{"compound": "Mg2Zn2SeTe3", "space_group": "Pm, no. 6", "system": "+3% equibiaxial strain in (001)", "method": "B3LYP", "calculated band gap [eV]": 1.9}
{"compound": "Ru2CoNiSi8", "space_group": "P4mm", "method": "MACE-MPA-0 (machine-learned potential)", "volume per atom [A^3/atom]": 14}
{"compound": "WS2", "system": "freestanding sheet", "method": "PET-OMat-S (machine-learned potential)", "lowest zone-centre optic mode frequency (negative when imaginary) [cm-1]": 288.2}
{"compound": "rorisite (CaFCl)", "space_group": "P4/nmm, no. 129", "method": "SevenNet-l3i5 (machine-learned potential)", "Hill shear modulus [GPa]": 21.82, "modulus of elasticity (Hill average) [GPa]": 56.28, "elastic stiffness constant C11 [GPa]": 95.79, "elastic stiffness constant C12 [GPa]": 32.49, "elastic stiffness constant C13 [GPa]": 37.48, "elastic stiffness constant C33 [GPa]": 39.75}
{"compound": "Y2In3BN6", "space_group": "Cm", "method": "mBJ", "electron effective mass [m₀]": 0.33}
{"compound": "BiBa2NbO6", "space_group": "P4/mmm", "method": "MACE-MPA-0 (machine-learned potential)", "ΔHf [eV/atom]": -2.5}
{"compound": "InGaAl2P4", "space_group": "Pmm2, no. 25", "method": "PET-OMAD-S (machine-learned potential)", "ΔHf [eV/atom]": -0.4}
{"compound": "ScTlAs2", "space_group": "P3m1, no. 156", "system": "under an applied pressure of 4 GPa", "method": "GGA-PBE", "volume per atom [A^3/atom]": 25}
{"compound": "BaAlSiH", "space_group": "P3m1, no. 156", "system": "+1% equibiaxial strain in (0001)", "method": "GGA-PBE", "volume per atom [A^3/atom]": 21}
{"compound": "Sn4S3Te5", "space_group": "Pm, no. 6", "method": "rev-vdW-DF2", "ΔHf [eV/atom]": -0.2}
{"compound": "cubic BaSnO3", "space_group": "Pm-3m, no. 221", "method": "PET-OMat-S (machine-learned potential)", "volume per atom [A^3/atom]": 15, "measured": "volume 13.87 Å³/atom (diffraction)"}
{"compound": "gamma-Ge3N4", "system": "under an applied pressure of 6 GPa", "method": "GGA-PBE", "remark": "doubtful", "harmonic mean of the directional hole effective masses [m₀]": 0.875}
{"compound": "AuPd3Sn4", "space_group": "C2/m, no. 12", "system": "using the AuCu3Sn4 cell parameters", "method": "r2SCAN meta-GGA", "near-Fermi-level density of states (DOS, window half-width ≈ 0.2 eV) [states/eV per atom]": 0.371}
{"compound": "In2MoO6", "space_group": "P-31m, no. 162", "method": "WC", "remark": "doubtful: it includes the strain energy of another functional's geometry", "ΔHf [eV/atom]": -1.7}
{"compound": "HfGeO4", "space_group": "I41/a", "method": "r2SCAN meta-GGA", "volume per atom [A^3/atom]": 10, "measured": "volume 10.34 Å³/atom (diffraction)"}
{"compound": "K3BiO3", "space_group": "P2_13, no. 198", "system": "-2.25% biaxial strain parallel to (111), zero out-of-plane strain", "method": "GGA-PBEsol", "total energy per atom referenced to zero strain [meV per atom]": 3.635, "mean biaxial stress (tension positive) [GPa]": -1.176}
{"compound": "spinel ZnGa2O4", "space_group": "Fd-3m", "method": "GGA-PBEsol", "electron effective mass [m₀]": 0.22}
{"compound": "Ti4Nb2C3N3", "space_group": "Pm, no. 6", "system": "+1.6% equibiaxial strain in (001)", "method": "GGA-PBEsol", "volume per atom [A^3/atom]": 10}
{"compound": "CaMnSSe", "space_group": "Cm, no. 8", "system": "uniaxially strained by +0.8% along [100]", "method": "GGA-PBEsol", "net spin moment [μ_B/atom]": 0.0}
{"compound": "PbZn2N2", "space_group": "P-3m1, no. 164", "method": "GGA-PBE", "lowest zone-centre optic mode frequency (negative when imaginary) [cm-1]": -104.9}
{"compound": "GeS", "system": "freestanding sheet", "method": "GLLB-SC", "electron effective mass [m₀]": 0.43}
{"compound": "Mn4Pt3Si", "space_group": "C2", "method": "GGA-PBE", "largest on-site spin moment [μ_B]": 3.690}
{"compound": "Y2InGaO6", "space_group": "P-6m2", "system": "on the lattice of Sc2InGaO6", "method": "GGA-PBEsol", "average nearest-neighbour interatomic distance [Å]": 2.001, "mean distance between the yttrium site and the 6 closest atoms [Å]": 2.204}
{"compound": "CsCl-type RbI", "space_group": "Pm-3m", "method": "GGA-PBE", "calculated band gap [eV]": 3.4, "measured": "RbI (rocksalt, Fm-3m): band gap 6.1 eV"}
{"compound": "Fe5Mo3", "space_group": "Im-3m, no. 229", "system": "+3.6% equibiaxial strain in (111)", "method": "PW91", "net spin moment [μ_B/atom]": 1.2}
{"compound": "Si2CGe", "space_group": "P3m1, no. 156", "system": "uniaxially strained by -1.2% along [0001]", "method": "LDA (VWN)", "near-Fermi-level density of states (DOS, window half-width ≈ 0.2 eV) [states/eV per atom]": 0.212, "⟨vF⟩ [10⁵ m/s]": 4.704}
{"compound": "1T-VTe2", "space_group": "P-3m1, no. 164", "method": "vdW-DF-C09", "lowest zone-centre optic mode frequency (negative when imaginary) [cm-1]": 106.1}
{"compound": "AuHgPb8", "space_group": "C222, no. 21", "method": "GGA-PBEsol", "remark": "doubtful", "N(EF) [states/eV per atom]": 0.437}
{"compound": "Ti2ZrNbSi4", "space_group": "Pm, no. 6", "method": "GGA-PBEsol", "remark": "doubtful: it includes the strain energy of another functional's geometry", "ΔHf [eV/atom]": -0.8}
{"compound": "ZrTiSi4", "space_group": "Amm2, no. 38", "method": "GGA-PBEsol", "lattice constant a [Å]": 3.608, "b lattice parameter [Å]": 3.594, "cell length c [Å]": 14.01, "ρ [g/cm3]": 4.596, "average nearest-neighbour interatomic distance [Å]": 2.528}
{"compound": "Mg4HfTiSe8", "space_group": "P222_1, no. 17", "method": "MS2", "volume per atom [A^3/atom]": 24}
{"compound": "LiBiO3", "space_group": "R-3c, no. 167", "method": "LDA (VWN)", "electron effective mass [m₀]": 0.53}